DFT results

## GaBP2 in R3m
DFT (LDA) results
hole mass (harmonic mean over directions): 0.256 m_e

## delta′-NbN in P63/mmc
WC results
remark: doubtful
mean Fermi velocity: 4.029 10⁵ m/s

## orthorhombic SnZrPb$_{2}$O$_{6}$ in Amm2
MACE-MPA-0 (machine-learned potential) results
remark: without LO-TO splitting
top optical phonon: 664 cm⁻¹

## hexagonal MoZrS$_{4}$ in P$\bar{6}$m2
PBE+D3(BJ) results
volume: 19 Å³ per atom

## sphalerite zinc monoselenide
PET-OMat-S (machine-learned potential) results
remark: doubtful: it includes the strain energy of another functional's geometry
energy of formation: -0.7 eV per atom
observed: formation enthalpy -163 kJ/mol (298 K)

## monoclinic SnGe$_{3}$SeTe$_{3}$ in Cm
DFT-PBE results
energy of formation: -0.2 eV per atom

## trigonal ZrSi$_{2}$C$_{2}$Sn in P3m1
DFT (LDA) results
remark: doubtful: it includes the strain energy of another functional's geometry
energy of formation: 0.3 eV per atom

## monoclinic HfSiC$_{2}$ in Pm
DFT-PBEsol results
energy of formation: -0.3 eV per atom

## monoclinic Ti$_{3}$ZrSi$_{4}$ in Pm
r2SCAN+SOC results
density of states within about 0.2 eV of the Fermi level: 0.277 states/eV per atom

## monoclinic Al$_{3}$In$_{2}$As$_{5}$ in C2
SevenNet-l3i5+D3(BJ) (machine-learned potential) results
shear modulus (Hill average): 26.42 GPa
Young's modulus (Hill average): 69.41 GPa

## glaserite NaK$_{3}$S$_{2}$O$_{8}$, +2.4% equibiaxial strain in (10$\bar{1}$0)
PET-OMAD-S (machine-learned potential) results
volume: 15 Å³ per atom
observed: unstrained NaK3S2O8 (P-3m1): volume 14.59 Å³/atom (diffraction)

## orthorhombic Ni$_{3}$Pt in Pmmm, +1.6% strain applied along the [010] axis
PET-OMat-S (machine-learned potential) results
volume: 12 Å³ per atom

## rhombohedral CaPTe$_{3}$ in R$\bar{3}$
r2SCAN+D3(BJ)-ATM results
remark: doubtful: it includes the strain energy of another functional's geometry
energy of formation: -0.7 eV per atom

## monoclinic PdHfS$_{4}$ in P2/m
rVV10 results
shear modulus (Hill average): 21.39 GPa
Young's modulus (Hill average): 54.65 GPa
Poisson's ratio (Hill average): 0.277

## In3GaN4 in P63mc
PET-MAD-S 1.6 (machine-learned potential) results
energy of formation: -0.2 eV per atom

## M'-YTaO4 in P2/c
DFT (LDA) results
remark: doubtful: it includes the strain energy of another functional's geometry
energy of formation: -3.7 eV per atom
observed: formation enthalpy -2067 kJ/mol (M' monoclinic, powder, 298 K, oxide melt solution calorimetry with literature oxide enthalpies)

## hexagonal Pt$_{4}$GeV in P$\bar{6}$m2, +1.2% equibiaxial strain in (0001)
AM05 results
volume: 15 Å³ per atom

## tetragonal AgHf$_{2}$ in I4/mmm, pressurized to 1.5 GPa
MACE-MPA-0 (machine-learned potential) results
lowest optical phonon at the zone centre (negative if imaginary): 108.5 cm⁻¹

## monoclinic HgCd$_{3}$S$_{3}$Se in Pm, -1.5% strain applied along the [001] axis
PBE+D3 results
mean electron mass: 0.08 electron masses

## monoclinic NiCo$_{2}$RuSi$_{8}$ in Cm, pressurized to 12 GPa
DFT-r2SCAN results
lattice constant a: 12.50 Å
lattice constant b: 3.706 Å
lattice constant c: 6.537 Å
density: 5.580 g/cm³
mean distance to the nearest neighbour: 2.266 Å
shortest distance from Ru to its first shell of neighbours: 2.360 Å

## monoclinic strontium aluminum tantalate (Sr$_{2}$AlTaO$_{6}$) in C2/m, +1.5% strain applied along the [010] axis
PET-OMat-S (machine-learned potential) results
energy relative to the unstrained cell: 2.147 meV/atom
uniaxial stress, positive in tension: 3.800 GPa

## trigonal TiSiC$_{2}$ in P3m1, using the HfSiC$_{2}$ cell parameters
DFT (LDA) results
computed band gap: 0.9 eV

## trigonal TiTaC in P3m1
PET-OMat-S (machine-learned potential) results
remark: without LO-TO splitting
top optical phonon: 616 cm⁻¹

## PbSi4C5 in R3m, +2.4% biaxial strain in the (0001) plane
DFT-PBE results
volume: 12 Å³ per atom

## monoclinic Zn$_{2}$Te$_{3}$O$_{8}$ in C2/c, +3% equibiaxial strain in (001)
DFT-PBEsol results
lattice constant a: 12.95 Å
lattice constant b: 5.365 Å
lattice constant c: 11.44 Å
density: 5.438 g/cm³
mean distance to the nearest neighbour: 1.939 Å
shortest distance from Zn to its first shell of neighbours: 2.013 Å
observed: Zn2Te3O8 (C2/c): a = 12.681, b = 5.2, c = 11.786 Å (single crystal, single-crystal X-ray diffraction, on the paper's own axes)

## monoclinic VAlY$_{2}$O$_{7}$ in Cm
DFT-PBE results
remark: doubtful
mean electron mass: 3.70 electron masses

## hexagonal cobalt monoselenide (CoSe) in P6$_{3}$mc, pressurized to 3 GPa
DFT-PBE results
density of states within about 0.2 eV of the Fermi level: 0.922 states/eV per atom
mean Fermi velocity: 3.433 10⁵ m/s
enthalpy relative to the P63/mmc structure: 151.4 meV/atom

## Rb4Si2GeCS2 in Cm, +2.4% uniaxial strain along [100]
DFT-PBE results
computed band gap: 1.0 eV

## orthorhombic Co$_{2}$RuNb in Pmm2
DFT-PBEsol results
energy of formation: -0.2 eV per atom

## GeBi$_{2}$Te$_{4}$, freestanding sheet
DFT-PBE results
remark: doubtful
electron affinity: 4.3 eV

## orthorhombic Zr$_{2}$SrBaO$_{6}$ in Amm2, -3% equibiaxial strain in (100)
DFT-PBEsol results
mean electron mass: 0.47 electron masses

## rhombohedral bismuth antimonide (BiSb) in R3m
PBE+D3(BJ) results
remark: without LO-TO splitting
top optical phonon: 125 cm⁻¹